Simulation summary

crystal	symmetry	system	measured	theory	remark	result
tetragonal ordered PbS0.5Se0.5	I41/amd	at a pressure of 1 GPa	-	PBEsol	-	volume 27 Å^3/atom
rhombohedral SrZnO2	R-3m	-	SrZnO2 (Pnma): volume = 13.90 Å³/atom (diffraction)	PBEsol	-	volume 18 Å^3/atom
tetragonal Rb2SCl4IBr	I4mm	-	-	r²SCAN	-	formation enthalpy -1.1 eV atom⁻¹
tetragonal V3Nb5	P4/mmm	-	-	HSE06	without LO-TO splitting	highest optical phonon frequency at Γ 235 cm^-1
monoclinic CuNbO3	C2/m	+2% equibiaxial strain in (001)	-	MACE-MPA-0+D3(BJ) (machine-learned potential)	without LO-TO splitting	highest optical phonon frequency at Γ 855 cm^-1
rhombohedral In2Au3P5	R3m	-	-	rev-vdW-DF2	-	near-Fermi-level density of states (DOS, window half-width ≈ 0.2 eV) 0.530 states/eV per atom
orthorhombic VSn3O8	Immm	-	-	r²SCAN	-	formation enthalpy -2.0 eV atom⁻¹
rhombohedral CB4Cl6O	R3m	at a pressure of 3 GPa	CB4Cl6O (R3m) at ambient pressure: volume = 22.69 Å³/atom (292 K, diffraction)	PET-OMat-S+D3(BJ) (machine-learned potential)	-	volume 18 Å^3/atom
monoclinic YClBr2	C2/m	(001) in-plane biaxial strain of +2.25%, no out-of-plane cell relaxation	-	LDA	-	calculated band gap Eg 3.8 eV
cubic PtInSn	F-43m	-	-	PBEsol	-	volume 22 Å^3/atom
orthorhombic ordered Al0.5Ga0.5N	Pmc21	-	-	AFQMC	-	cohesive energy (E_coh) 5.218 eV atom⁻¹
LaSi2NbO8	I-4m2	-	-	DD-r²SCANH	-	calculated band gap Eg 4.5 eV
Cs2SrHgCl6	Fm-3m	-	-	r²SCAN	-	conduction-band effective mass 0.47 mₑ
triclinic GaS2	P1	-	-	HSE06	doubtful	highest Γ-point phonon frequency of the simulation cell 517.7 cm^-1
trigonal GeSn2	P3m1	+3% strain applied along the [0001] axis	-	vdW-DF-cx	-	calculated band gap Eg 0.0 eV
orthorhombic MgPt2Ni	Cmmm	-	-	AM05	-	near-Fermi-level density of states (DOS, window half-width ≈ 0.2 eV) 0.992 states/eV per atom; ⟨vF⟩ 3.567 10⁵ m/s; maximum local spin moment 0.000 μB